Calculated properties

When ordered SnS₀.₄Se₀.₄Te₀.₂ in R3m is calculated with DFT (PBEsol) (remark: doubtful: differences from other cells or methods may come from unequal k-meshes, smearings or other settings; without LO-TO splitting), the highest Γ-point phonon frequency is 213 cm⁻¹. When SrHOBr in P6₃mc is calculated with DFT (PBEsol), the lowest optical-branch frequency at the BZ center (negative for an imaginary mode) is 34.31 cm⁻¹, the mean electronic dielectric constant ε∞ is 3.128, the directionally averaged long-wavelength refractive index is 1.769 and the double refraction (ne − no) is -0.010. We ran PET-OMAD-S (machine-learned potential) on PtPdIn in C2/m and found that its compression modulus is 167 GPa. When Lu₄NO₃ in Pm3̄m is calculated with DFT (PBEsol), the lowest optical-branch frequency at the BZ center (negative for an imaginary mode) is 120.6 cm⁻¹, the electron-phonon coupling strength λ is 0.594 and the electron mean free path (EMFP) at 300 K is 6.213 nm. We ran DFT (PBEsol) on RuRh₂Ga₃ in P4/mmm and found that its single-crystal elastic constant C33 is 346.2 GPa, its single-crystal elastic constant C44 is 93.90 GPa, its polarization-averaged intraband plasma energy is 4.781 eV, its ωp (basal plane) is 4.843 eV, its Drude plasma energy ħω_p along the c axis is 4.654 eV and its bulk resistivity × MFP, directional mean is 15.80 10⁻¹⁶ Ω m². When Mg₃BAsO₃ in P6₃/mmc is calculated with TPSS, the computed band gap is 1.00 eV. We ran DFT (PBEsol) on Be₃CdTe₄ in Cm and found that its effective mass of electrons is 0.43 m_e. We ran hybrid DFT (HSE06) on Ge₃S₂Se in P4/mmm (remark: doubtful: it includes the strain energy of another functional's geometry) and found that its formation energy per atom is -0.11 eV atom⁻¹. When ordered Ga₀.₅Al₀.₅N in R3m (under 4 GPa pressure) is calculated with G0W0+BSE, the RI at 589 nm (incl. excitons) is 2.256. When stannite-type CZTSe is calculated with AM05 (remark: doubtful: it includes the strain energy of another functional's geometry), the formation energy per atom is -0.37 eV atom⁻¹. In the lab, Cu2ZnSnSe4 (I-4) shows a formation enthalpy of -391.91 kJ/mol (298 K, calorimetry from elements). We ran hybrid DFT (HSE06) on SrMgZnGa₂ in I4̄m2 (under 3 GPa pressure) (remark: without LO-TO splitting) and found that its highest Γ-point phonon frequency is 260 cm⁻¹. We ran r2SCAN+rVV10 on MnNiPtAl in F4̄3m and found that its near-Fermi-level density of states (DOS, window half-width ≈ 0.2 eV) is 0.595 states/eV per atom, its Fermi velocity averaged over the Fermi surface is 5.119 10⁵ m/s, its DOS spin polarization near EF is -45.61 % and its maximum local spin moment is 3.926 μB. We ran DFT (PBEsol) on NaPSe₂ in R3m and found that its atomic volume is 21.2 A^3/atom. We ran DFT-LDA on ordered Hg₀.₅Zn₀.₅S in Pna2₁ (remark: doubtful: it includes the strain energy of another functional's geometry) and found that its formation energy per atom is -0.55 eV atom⁻¹. When Y3Co2Ga in P4/mmm is calculated with HSE03 (remark: doubtful), the total magnetic moment per atom is 0.26 μB/atom. We ran DFT (r2SCAN) on ordered Cs₁.₅Rb₀.₅PdTeSe in P1 and found that its directionally averaged long-wavelength refractive index is 2.500. We ran hybrid DFT (HSE06) on BeZn₃Te₄ in R3m (+2.25% shear, axes [11̄00] and [0001]) and found that its computed band gap is 2.57 eV. We ran PET-OMat-S (machine-learned potential) on IrRh₂Al₄ in Cmmm (remark: without LO-TO splitting) and found that its highest Γ-point phonon frequency is 365 cm⁻¹. We ran DFT (PBEsol) on TaTiC in Cm and found that its formation energy per atom is -0.62 eV atom⁻¹. We ran SevenNet-l3i5 (machine-learned potential) on TaV₂C in Cmcm (remark: without LO-TO splitting) and found that its highest Γ-point phonon frequency is 549 cm⁻¹. When ordered In₀.₈Al₀.₂P₀.₈Sb₀.₂ in Imm2 (+1.5% uniaxial strain parallel to [010]) is calculated with DFT (PBEsol) (remark: without LO-TO splitting), the highest Γ-point phonon frequency is 382 cm⁻¹. When CsScS2 in P63/mmc (-4.5% uniaxial strain along [1-100]) is calculated with hybrid DFT (HSE06), the lowest optical-branch frequency at the BZ center (negative for an imaginary mode) is 46.85 cm⁻¹. We ran DFT-LDA on LiMgPtSn in F4̄3m and found that its atomic volume is 16.0 A^3/atom. As measured, LiMgPtSn (F-43m) has a volume of 16.36 Å³/atom (diffraction). When MnCu₂SnTe₃Se in Cm is calculated with SevenNet-0 (machine-learned potential), the lowest optical-branch frequency at the BZ center (negative for an imaginary mode) is 46.07 cm⁻¹. When lead(IV) chloride (PbCl₄) in I4̄2m (under 3 GPa pressure) is calculated with rVV10, the lowest optical-branch frequency at the BZ center (negative for an imaginary mode) is 55.80 cm⁻¹. We ran hybrid DFT (HSE06) on ZrIrCoAl in F-43m and found that its formation energy per atom is -0.98 eV atom⁻¹. When CaCrOSe in Pmn2₁ is calculated with SevenNet-l3i5 (machine-learned potential) (remark: doubtful: it relaxed to a cell whose proportions differ from the given one's by over 8%), the atomic volume is 21.4 A^3/atom. When magnesium hexafluorostannate (MgSnF₆) in C2/m is calculated with rev-vdW-DF2, the atomic volume is 14.5 A^3/atom. When La2MgZnN in P4/mmm (at 3 GPa) is calculated with HISS, the lowest optical-branch frequency at the BZ center (negative for an imaginary mode) is -88.17 cm⁻¹. When K₂TaSCl₅ in I4mm is calculated with DFT (r2SCAN) (remark: without LO-TO splitting), the highest Γ-point phonon frequency is 476 cm⁻¹. We ran HISS on ordered Sn₀.₅Si₀.₅P in I4̄2d and found that its near-Fermi-level density of states (DOS, window half-width ≈ 0.2 eV) is 0.041 states/eV per atom. We ran hybrid DFT (HSE06) on Zr₃Pt₄As₄ in I4̄2m and found that its computed smallest valence-to-conduction band gap at the same k-point is 1.011 eV.